Simulation summary

Task: estimate the PBE result for CaMnO2 (No. 141) (remark: doubtful).
Answer: electron effective mass 1.16 mₑ

Q: What does LAK give for Y2Sc2AlN5 (R-3m) (remark: doubtful: it includes the strain energy of another functional's geometry)?
A: The E_f is -1.71 eV/atom.

Task: estimate the LDA result for Pb3CdS4 (No. 166) (ε_biax = +3% in the (0001) plane, all other strains zero).
Answer: theoretical E_g (direct) 0.400 eV

Q: What does LAK give for Pb3ZrSn2O9 (No. 65)?
A: The electron effective mass is 0.34 mₑ.

Task: estimate the PET-OMAD-S (machine-learned potential) result for In4Ga2P5As (No. 6) (-1% equibiaxial strain in (100)).
Answer: volume 23.8 Å3/atom

Q: What does LDA give for Ge2SSe (No. 166)?
A: The E_f is -0.35 eV/atom.

Task: estimate the GFN1-xTB (tight binding) result for bismuth telluride (No. 166) (-1.5% equibiaxial strain in (0001)).
Answer: volume 30.0 Å3/atom
Experiment gives unstrained Bi2Te3 (R-3m) a volume of 33.87 Å³/atom (diffraction).

Q: What does r2SCAN give for Ru3RhCo2Al6 (No. 65) (ε_biax = +1.6% in the (001) plane, all other strains zero)?
A: The theoretical energy gap is 0.00 eV.

Q: What does PBE+D3(BJ) give for Bi5SbTe6 (No. 156)?
A: The volume is 33.1 Å3/atom.

Q: What does HSE06 give for a sheet of HfTi2Se6 (on the lattice of HfZr2Se6)?
A: The theoretical E_g (direct) is 1.200 eV.

Task: estimate the SCAN result for NaBaCeSbO6 (No. 216) (remark: doubtful: it includes the strain energy of another functional's geometry).
Answer: E_f -2.69 eV/atom

Q: What does PET-OMat-S (machine-learned potential) give for indium sulfide (No. 167) (+3% equibiaxial strain in (11-20))?
A: The E_strain is 11.78 meV per atom and the mean in-plane normal stress in the tension-positive convention is 2.650 GPa.

Q: What does PET-OMat-S (machine-learned potential) give for NbMoN2 (No. 164)?
A: The B_0 is 320 GPa.

Task: estimate the r2SCAN result for Li6WO6 (No. 148).
Answer: E_f -2.26 eV/atom

Task: estimate the PBEsol result for LaNiAl2 (No. 65).
Answer: volume 19.8 Å3/atom

Task: estimate the PBE result for L21 Ru2FeSi.
Answer: volume 12.9 Å3/atom

Q: What does PBE give for Co4MgGe (No. 187)?
A: The a is 4.140 Å, the length of lattice vector c is 4.908 Å, the density ρ is 7.583 g cm⁻³, the average nearest-neighbor distance is 2.404 Å, the d_min(Ge–first shell) is 2.390 Å and the maximum first-shell Ge–neighbour separation r_max is 2.682 Å.

Task: estimate the PBEsol result for gold(I) sulfide (No. 224).
Answer: lowest optical-branch frequency at the BZ center (negative for an imaginary mode) 15.41 cm^-1

Q: What does r2SCAN give for GeSiCSn (P3m1)?
A: The density of electronic states g(E) within roughly 0.2 eV on either side of the Fermi level is 0.199 states/eV per atom.

Task: estimate the PBE result for CuPt-ordered GaAlAs2 (-1% equibiaxial strain in (0001)).
Answer: theoretical energy gap 0.76 eV

Q: What does rev-vdW-DF2 give for manganese(II) bromide (No. 164) (remark: not the ground state; without LO-TO splitting)?
A: The top zone-centre optical mode is 207 cm^-1.

Task: estimate the r2SCAN result for Ba3Ti2SnO9 (No. 123) (remark: doubtful).
Answer: hole effective mass (harmonic mean over directions) 1.408 mₑ

Task: estimate the PET-MAD-S 1.6 (machine-learned potential) result for Rb2K2Se3S3 (Cm).
Answer: E_f -0.97 eV/atom

Q: What does vdW-DF-cx give for CsAgF3 (No. 140)?
A: The density of electronic states g(E) within roughly 0.2 eV on either side of the Fermi level is 0.277 states/eV per atom.